Simulation summary

- NiAg2Zn (space group P4/mmm): MACE-MPA-0 (machine-learned potential) formation energy from the elements 0.04 eV/atom
- Hg3SeTe2 (space group C2221): PBEsol formation energy from the elements -0.16 eV/atom
- NbSe3Sn2Te3 (space group P3m1): r2SCAN+rVV10 (remark: doubtful: it includes the strain energy of another functional's geometry) formation energy from the elements -0.36 eV/atom
- trigonal lithium niobate: PBEsol (remark: doubtful: it includes the strain energy of another functional's geometry) formation energy from the elements -2.70 eV/atom; vs observed: formation enthalpy -2.782 eV/atom (rhombohedral, powder, 298 K, oxide melt solution calorimetry with thermochemical cycle)